Compound  Symmetry  System  Functional  Calculated band gap [eV]  expt.
TlTaS3  Cmc21  no spin  r²SCAN  1.07  TlTaS3 (chain structure of edge-sharing double octahedra, Pnma): band gap 0.78 eV (powder, optical measurement)
Ag2PtBr6  R-3  -  HSE  2.06  -
ZnCoSe2  R3m  -  r²SCAN  1.06  -
BaHgOTe  P63mc  -  HSEsol  1.51  -
calciborite (CaB2O4)  -  -  an optimally tuned hybrid  9.77  -
Li4SnS4  I4_1/amd  -  HSE  2.60  Li4SnS4 (orthorhombic, Pnma): band gap 3.54 eV
AuGaTe2  I-42d  -  HSE  0.28  -
SiAs2  P3m1  -  r2SCAN+rVV10  0.00  -